First-principles data

Br₅CdClCs₂Sn (space group #38); PBEsol; volume 35 Å³/atom
SnSiO4 (space group Cmmm), +1.2% biaxial strain in the (010) plane; revTPSS; volume 10 Å³/atom
titanium molybdenum carbide (Ti₂Mo₂C₃) (space group #160), biaxially strained by -1% in the (0001) plane; PBE; volume 11 Å³/atom
tin phosphide (SnP₃) (space group #166), under 8 GPa pressure; PBE; volume 19 Å³/atom; vs experiment: SnP3 (R-3m) at ambient pressure: volume = 20.65 Å³/atom (diffraction)
Ru5Rh (space group C2/m); PET-OMat-S (machine-learned potential); volume 14 Å³/atom
TaPbSe2 (space group P-6m2), at 1 GPa; revPBE; volume 25 Å³/atom; vs experiment: TaPbSe2 (P-6m2) at ambient pressure: volume = 23.96 Å³/atom (diffraction)
Hg₂S₃SeZn₂ (space group #156), biaxially strained by +2.4% in the (11-20) plane; LDA; volume 23 Å³/atom
Ag-Al compound AgAl₃ (space group #123), biaxially strained by -3% in the (001) plane; PBEsol; volume 16 Å³/atom